Simulation summary

Q: What does DFT-PBEsol give for the CuPt-ordered GaP₀.₅As₀.₅(112̄0) surface (space group R3m, #160) (7.8 Å thick layer)?
A: The surface energy is 0.75 J/m2.

Q: What does SevenNet-0 (machine-learned potential) give for ordered In₃Te₃.₅Se₀.₅ (space group C2/m, #12) (closely spaced dopants) (remark: doubtful: it includes the strain energy of another functional's geometry)?
A: The interaction energy of the pair (negative for attraction) is -0.011 eV.

Task: estimate the CHGNet 0.3.0 (machine-learned potential) result for the MnGaGe(001) surface (space group P4/nmm, #129) (5.9 Å thick layer).
Answer: surface energy 0.18 J/m2

Task: estimate the MACE-MPA-0 (machine-learned potential) result for a S(Se)× center in YbTlSSe (space group R3m, #160) (28-site supercell, all Δμ = 0 relative to the elemental phases) (remark: doubtful: it relaxed to a cell whose proportions differ from the given one's by over 8%).
Answer: formation energy -0.14 eV

Q: What does DFT-r2SCAN give for Al₃In₅Ga₂As₁₀ (space group Pm, #6)?
A: The density is 5.023 g/cm³, the mean distance to the nearest neighbour is 2.506 Å, the lattice constant a is 7.205 Å, the lattice constant b is 4.169 Å, the lattice constant c is 17.16 Å and the β of the conventional cell is 98.03 °.

Q: What does DFT-r2SCAN give for Na₂PtC₂ (space group P3̄m1, #164)?
A: The lattice constant a is 4.480 Å, the lattice constant c is 5.185 Å, the density is 4.884 g/cm³, the mean distance to the nearest neighbour is 1.957 Å and the shortest distance between two atoms is 1.267 Å.
Measurements on it find a = 4.503, c = 5.205 Å (powder).

Q: What does DFT (LDA) give for the Hf₅NbN₆(100) surface (space group C2/m, #12) (14.2 Å thick layer)?
A: The work function is 3.89 eV.

Q: What does HSE06@PBE give for the (010) surface of GaAlAs2 (space group Cm) (8.0 Å film)?
A: The calculated band gap is 1.68 eV.

Q: What does DFT-PBE give for the Ru₂Pt(010) surface (space group Immm, #71) (3.8 Å thick layer)?
A: The surface energy is 2.70 J/m2.

Q: What does HSE06@PBE give for the Ga₂AlSb₃(112̄0) surface (space group P3m1, #156) (4.4 Å thick layer)?
A: The electron affinity is 3.59 eV.

Task: estimate the DFT-PBE result for PbSb2O6-type CaSb2O6 (space group P-31m).
Answer: volume 13.9 Å³/atom
Experimentally, it has a volume of 13.27 Å³/atom (294 K, diffraction).

Task: estimate the DFT (LDA) result for NaN3 (space group C2/m).
Answer: volume 12.7 Å³/atom

Task: estimate the DFT-r2SCAN result for C substituting for N in In3NAs2 (space group P3m1) (1 in 4).
Answer: lattice constant a 4.019 Å, lattice constant c 10.22 Å, mean distance from the doped site to its 4 nearest neighbours 2.297 Å and change in volume per atom -0.226 %

Q: What does DFT-PBEsol give for the (11-20) surface of MnCo (space group P-6m2) (3.7 Å film) (remark: doubtful)?
A: The surface energy is 3.68 J/m2.

Q: What does DFT-PBEsol give for a 2D sheet of As₃SbSe₃Te₃?
A: The hole mass (harmonic mean over directions) is 0.294 m_e.

Task: estimate the SevenNet-0 (machine-learned potential) result for the BaPbSSe(112̄0) surface (space group R3m, #160) (6.8 Å thick layer).
Answer: surface energy 0.48 J/m2

Q: What does DFT-PBE give for the (001) surface of BaAgO2 (space group Cmcm) (8.7 Å film)?
A: The ionization potential is 4.22 eV.

Q: What does DFT (LDA) give for a 2D sheet of SnPt₂S₃Se₃ (space group Cm, #8) (1 monolayer) (remark: doubtful)?
A: The ionization potential is 5.69 eV.

Q: What does DFT-r2SCAN give for a (111) surface slab of PtFe₃ (film thickness ~8 Å)?
A: The magnetic moment is 2.32 μB/atom.

Q: What does PBE+D3(BJ) give for the AsP(112̄0) surface (space group R3m, #160) (9.1 Å thick layer)?
A: The electron affinity is 4.69 eV.

Q: What does DFT (LDA) give for the InAlO₃(101̄0) surface (space group P6₃/mmc, #194) (5.6 Å thick layer)?
A: The ionization potential is 6.36 eV.

Task: estimate the PBE+D3(BJ) result for K2NiF4-type Rb₂CdCl₄ (remark: doubtful: it includes the strain energy of another functional's geometry).
Answer: formation energy -1.73 eV/atom

Q: What does DFT-r2SCAN give for O substituting for N in Li4NH (space group C2/c) (1 in 4)?
A: The substitution energy is -2.31 eV.

Task: estimate the PBE+D3(BJ) result for the alpha-Ga₂O₃(0001) surface (9.1 Å thick layer).
Answer: electron affinity 4.23 eV
In the lab, Ga2O3 (β) shows an electron affinity of 4 eV (bulk).

Task: estimate the DFT (LDA) result for a Br(Si)× center in Sr₄SiIBr₃ (space group P4̄3m, #215) (36-atom supercell).
Answer: mean outward shift of the defect site's first shell of neighbours 0.138 Å and largest shift of a host atom 0.536 Å

Task: estimate the DFT-r2SCAN result for a Va(Ca)× center in CaGa₂Sb₂ (space group R3̄m, #166) (35-atom supercell).
Answer: mean outward shift of the defect site's first shell of neighbours -0.035 Å and largest shift of a host atom 0.077 Å

Q: What does DFT-PBEsol give for the Ga₃PAs₂(101̄0) surface (space group P6₃mc, #186) (10.2 Å thick layer)?
A: The ionization potential is 4.94 eV.

Task: estimate the DFT (LDA) result for the Cd₂PI(112̄0) surface (space group R3m, #160) (8.7 Å thick layer).
Answer: ionization potential 5.51 eV

Task: estimate the PBE+D3(BJ) result for the (111) surface of C (space group Fd-3m) (22.6 Å film, hydrogen-capped) (remark: doubtful).
Answer: calculated band gap 3.75 eV
When bulk C (diamond, Fd-3m) is measured, the band gap is 5.33 eV (298 K).

Task: estimate the DFT-HSE06 result for a Hf(Ti) center in a sheet of CdTiCl₆ (1-in-4 replacement).
Answer: calculated widest gap near the Fermi level 3.472 eV and calculated gap between filled and empty levels 3.472 eV

Task: estimate the DFT-PBEsol result for a P(O) center (site 3 of 8) in Hf₂TiVO₈ (space group Pm, #6) (1-in-16 replacement).
Answer: mean distance from the doped site to its nearest neighbour 2.140 Å and change in volume per atom -6.916 %

Q: What does DFT-PBE give for HfTiN2 (space group P4/nmm)?
A: The lowest optical phonon at the zone centre (negative if imaginary) is 114.4 cm⁻¹.